At the rigid-ion Morse (force field) level, orthorhombic Si2GeO6 (C222, No. 21) (biaxially strained by -2% in the (001) plane) shows an energy relative to the unstrained structure of 4.959 meV/atom and an avg. in-plane stress (+ = tension) of -2.687 GPa. At the PBE+U level, triclinic Rb6FeGe2O8 (P-1, No. 2) shows an a of 6.715 Å, a unit-cell parameter b of 7.191 Å and a c of 8.088 Å. At the r2SCAN level, Na6SbPTe8 (Amm2) shows an a of 11.34 Å, a unit-cell parameter b of 11.24 Å, a c of 7.962 Å, a crystallographic density D_x of 4.294 g/cc and an average nearest-neighbor distance of 2.840 Å. At the PBE level, cubic Ni3Sn (Fm-3m, No. 225) shows an E_form of -0.14 eV per atom. Experiment gives Ni3Sn (P63/mmc) a formation enthalpy of -93.8 kJ/mol. At the PBEsol level, ScTaH2 (Pmmm) (+1.5% biaxial strain in the (001) plane) shows a maximum first-shell Ta–neighbour separation r_max of 1.907 Å and an out-of-plane strain ε_⊥ for the (001) orientation of -1.329 %. According to PBEsol, orthorhombic Pd5PtGe3 (Amm2, No. 38) has an a of 3.485 Å, a unit-cell parameter b of 11.51 Å, a c of 6.660 Å, a crystallographic density D_x of 11.75 g/cc, an average nearest-neighbor distance of 2.515 Å and a min. Ge–1NN distance of 2.461 Å. At the PBEsol level, HfTiC2O8 (I-4m2) (at 1.5 GPa) shows a calculated lowest direct band-gap energy E_dir of 2.345 eV. According to LDA, cubic NaGe3 (Pm-3m, No. 221) (remark: doubtful: the k-mesh, or the interpolation on it, may be too coarse) has a N(E) within ~0.2 eV of E_F of 0.374 states/eV per atom. At the vdW-DF-C09 level, BaSnP2O8 (C2/m) (-3% uniaxial strain along [010]) shows an energy relative to the unstrained structure of 6.484 meV/atom and a stress along the uniaxial loading direction (positive for tension) of -5.038 GPa. According to PBEsol, monoclinic LiNbO3 (P21/c, No. 14) (uniaxial [010] strain of +3%) has a maximum first-shell Li–neighbour separation r_max of 2.232 Å and an average lateral strain of -1.201 %. At the PBEsol level, rhombohedral Zn7S4Se3 (R3m, No. 160) (biaxially strained by -0.75% in the (0001) plane) shows an energy relative to the unstrained structure of 1.214 meV/atom and an avg. in-plane stress (+ = tension) of -1.106 GPa. According to PET-OMAD-S (machine-learned potential), cubic TiO2 (Fd-3m, No. 227) (biaxially strained by +1.5% in the (001) plane) has an energy relative to the unstrained structure of 2.035 meV/atom and an avg. in-plane stress (+ = tension) of 0.903 GPa. According to PBE0@PBE, trigonal HfSSe (P3m1, No. 156) has a calculated lowest direct band-gap energy E_dir of 3.189 eV. At the HSE06@PBE level, CdHgZn2S4 (P3m1) (+2% biaxial strain in the (10-10) plane, other dimensions held) shows a calculated lowest direct band-gap energy E_dir of 1.628 eV. According to PBEsol, trigonal BaZnO2 (P3121, No. 152) has a calculated lowest direct band-gap energy E_dir of 2.377 eV. At the PBEsol level, tetragonal Sr2ZrNbO6 (P4/mmm, No. 123) shows a N(E) within ~0.2 eV of E_F of 0.198 states/eV per atom. According to PET-OMat-S (machine-learned potential), Sb2S2Te (I4/mmm) (at 8 GPa) has a lowest zone-center optical phonon frequency (negative if imaginary) of -32.00 cm-1. At the PBEsol level, tetragonal Pt2NCl (P-4m2, No. 115) (biaxially strained by -0.8% in the (001) plane) shows an a of 3.013 Å, a c of 6.563 Å, a crystallographic density D_x of 12.25 g/cc, an average nearest-neighbor distance of 2.120 Å, a min. N–1NN distance of 2.002 Å and a maximum first-shell N–neighbour separation r_max of 2.002 Å. According to PBEsol, tetragonal V4Ag5 (I4/mmm, No. 139) has a N(E) within ~0.2 eV of E_F of 0.638 states/eV per atom. According to PBE, monoclinic BaNi2Sn2 (P21/m, No. 11) has a magnetic moment per atom of 0.00 μB/atom. According to revPBE, monoclinic Ba2LaTaO6 (C2/m, No. 12) (remark: doubtful) has a directional harmonic mean hole mass ⟨1/m_h*⟩⁻¹ of 2.005 mₑ. According to PBE, W (Im-3m) has a total density of states (TDOS) at E_F of 0.418 states/eV per atom. According to PET-OMAD-S (machine-learned potential), Cd2SSe (P3m1) (-1.5% uniaxial strain along [0001]) (remark: without LO-TO splitting) has an ω_max(Γ) of 264 cm-1. According to MACE-MPA-0 (machine-learned potential), tetragonal Ba3HfZr2O9 (P4/mmm, No. 123) has a lowest zone-center optical phonon frequency (negative if imaginary) of 65.01 cm-1. At the r²SCAN+D4 level, rhombohedral AlBiO3 (R-3, No. 148) (biaxially strained by +1.2% in the (0001) plane) shows a lowest zone-center optical phonon frequency (negative if imaginary) of 110.3 cm-1. At the PBE+U level, orthorhombic Ca2Ag3VO6 (Fddd, No. 70) shows a highest spin moment of any atom of 0.000 Bohr magnetons. According to PBEsol, cubic Rb2PdF6 (Fm-3m, No. 225) (biaxially strained by -3% in the (001) plane) has a crystallographic density D_x of 4.299 g/cc, an average nearest-neighbor distance of 2.152 Å, a min. Rb–1NN distance of 2.947 Å, a maximum first-shell Rb–neighbour separation r_max of 3.023 Å and an out-of-plane strain ε_⊥ for the (001) orientation of 2.501 %. According to LDA, rhombohedral Mo6SbS8 (R-3, No. 148) has a N(E) within ~0.4 eV of E_F of 0.400 states/eV per atom. According to r2SCAN, cubic LaPdSn (F-43m, No. 216) has an atomic volume of 26.9 Å3/atom. At the SevenNet-l3i5 (machine-learned potential) level, tetragonal Cr2In (I4/mmm, No. 139) shows a lowest zone-center optical phonon frequency (negative if imaginary) of -94.15 cm-1. At the PBEsol level, Ni3Cu3Ge2 (R3m) (at 3 GPa) shows a N(E) within ~0.2 eV of E_F of 0.457 states/eV per atom. At the PBE level, monoclinic ordered In0.125Al0.875P0.625As0.375 (Cm, No. 8) (at the lattice parameters of InGa7P5As3) shows an effective mass of electrons of 0.35 mₑ.